HfPtRh [Imm2] / PET-OMAD-S (machine-learned potential) / energy of formation -0.79 eV per atom
K3NaN4I2 [Cm] / PBEsol / elastic Debye temperature 169.3 K
Ag2InSb2Sn [Cm] / HSE06 / volume 23.8 Å³ per atom
gallium monoselenide [C2/m] / r²SCAN+D3(BJ) / mean distance from Ga to its 4 nearest neighbours 2.453 Å
L12 NiPt3 [Pm-3m] / HSE12s / density of states within about 0.2 eV of the Fermi level 0.623 states/eV per atom / largest spin moment on one atom 1.523 μB
Hf2N4VZr [P4mm], using the Hf2ZrTiN4 cell parameters / HISS / computed band gap 0.00 eV
HfIr2TiY [F222] / HISS / computed band gap 0.00 eV
AlCu2Ir [I4/mmm] / PBEsol / density of states within about 0.2 eV of the Fermi level 0.517 states/eV per atom / mean Fermi velocity 5.136 10⁵ m/s / shear modulus (Hill average) 52.99 GPa / Young's modulus (Hill average) 145.9 GPa / elastic constant C11 230.5 GPa / elastic constant C12 202.2 GPa
OTi6 [P-31m], (11-20) plane strained biaxially by -1% / GFN1-xTB (tight binding) (remark: without LO-TO splitting) / top optical phonon 321 cm⁻¹
L12 Pt3Sn [Pm-3m], (001) plane strained biaxially by -1% / HSE06 / computed band gap 0.00 eV
fcc palladium, (111) plane strained biaxially by +0.75% / r2SCAN / resistivity at 300 K 9.8 μΩ cm [expt.: unstrained Pd (fcc, Fm-3m): resistivity 10.8 μΩ cm (273 K)]
Ag2P2Zr [P-3m1] / HSE06 / elastic constant C44 66.30 GPa / Poisson's ratio (Hill average) 0.283 / longitudinal speed of sound in a polycrystal 5.178 km/s / transverse speed of sound in a polycrystal 2.849 km/s / elastic Debye temperature 357.8 K
NZnZr2 [Cmcm] / PET-OMat-S (machine-learned potential) / energy of formation -1.10 eV per atom
AlAs2B [R3m], (0001) plane strained biaxially by -1% / PET-MAD-S 1.6+D3(BJ) (machine-learned potential) / volume 17.7 Å³ per atom
Mo2Cr3Fe [R-3m], -3% uniaxial strain along [11-20] / r2SCAN / density of states within about 0.2 eV of the Fermi level 1.298 states/eV per atom / energy relative to the unstrained cell 9.980 meV/atom / uniaxial stress, positive in tension -8.776 GPa
ScBiO3 [Cc], +3% biaxial strain in the (001) plane, other dimensions held / HSE06 / computed band gap 4.19 eV
ScPdP [P-62m] / r2SCAN / volume 15.8 Å³ per atom
Ag3AuSe2 [R32] / HSE06 / computed smallest direct gap 1.207 eV [expt.: Ag3AuSe2 (I4132): band gap 0.9 eV (powder, diffuse reflectance)]
GaPt2Sc3 [P4/mmm] / r2SCAN / density of states within about 0.2 eV of the Fermi level 0.480 states/eV per atom / Drude plasma energy (mean over directions) 4.840 eV / Drude plasma energy (in the basal plane) 5.389 eV / Drude plasma energy (along c) 3.490 eV / resistivity times mean free path, ρλ (mean over directions) 13.39 10⁻¹⁶ Ω m² / resistivity times mean free path, ρλ (in the basal plane) 10.91 10⁻¹⁶ Ω m²
N2SeSr4 [Cmcm] / r2SCAN / mean electron mass 0.30 electron masses
AsCuIn2Se2 [I-4m2], (001) plane strained biaxially by +3% / WC / lowest optical phonon at the zone centre (negative if imaginary) 41.36 cm⁻¹
MgO6SnTiZn [R3] / DD-PBE0 / computed band gap 5.08 eV
tungsten(VI) sulfide [Imma] / PBEsol / volume 18.8 Å³ per atom
GeHg2P4Sn [I-4] / r2SCAN / volume 23.9 Å³ per atom